DFT results

NaIn4Br5 (Immm) was studied in HSE06 with spin-orbit coupling, where its HSE06+SOC band gap equals 1.04 eV, its HSE06 spin-splitting energy ΔE at the VBM equals 0.000 meV, its Rashba spin-orbit coupling parameter at the top of the valence band in HSE06 equals 0.00 eV Å, its HSE06 spin splitting at the conduction band minimum equals 0.000 meV, its Rashba parameter at the conduction band minimum (HSE06) equals 0.00 eV Å and its valley splitting Δ$_{v}$ of the valence band edge at the HSE06 level equals 0.000 meV. Within HSE06 with spin-orbit coupling, CsK$_{2}$Lu$_{3}$O$_{6}$ (C2/m, No. 12) is found to have a HSE06+SOC band gap of 4.59 eV, a HSE06 spin-splitting energy ΔE at the VBM of 0.000 meV, a Rashba spin-orbit coupling parameter at the top of the valence band in HSE06 of 0.00 eV Å, a HSE06 spin splitting at the conduction band minimum of 0.000 meV, a Rashba parameter at the conduction band minimum (HSE06) of 0.00 eV Å and a valley splitting Δ$_{v}$ of the valence band edge at the HSE06 level of 0.000 meV. Within HSE06 with spin-orbit coupling, CsCdBr$_{3}$ (caesium cadmium bromide) (Pnma, No. 62) is found to have a HSE06+SOC band gap of 4.22 eV, a HSE06 spin-splitting energy ΔE at the VBM of 0.000 meV, a Rashba spin-orbit coupling parameter at the top of the valence band in HSE06 of 0.00 eV Å, a HSE06 spin splitting at the conduction band minimum of 0.000 meV, a Rashba parameter at the conduction band minimum (HSE06) of 0.00 eV Å and a valley splitting Δ$_{v}$ of the valence band edge at the HSE06 level of 0.000 meV. Measurements on CsCdBr3 (P63/mmc) find an optical gap of 4.1 eV (experimental value quoted from earlier work). Mg$_{2}$GeTeBr$_{4}$ (P-3m1, No. 164) was studied in HSE06 with spin-orbit coupling, where its HSE06+SOC band gap equals 0.46 eV, its HSE06 spin-splitting energy ΔE at the VBM equals 0.000 meV, its Rashba spin-orbit coupling parameter at the top of the valence band in HSE06 equals 0.00 eV Å, its HSE06 spin splitting at the conduction band minimum equals 0.000 meV, its Rashba parameter at the conduction band minimum (HSE06) equals 0.00 eV Å and its valley splitting Δ$_{v}$ of the valence band edge at the HSE06 level equals 0.000 meV.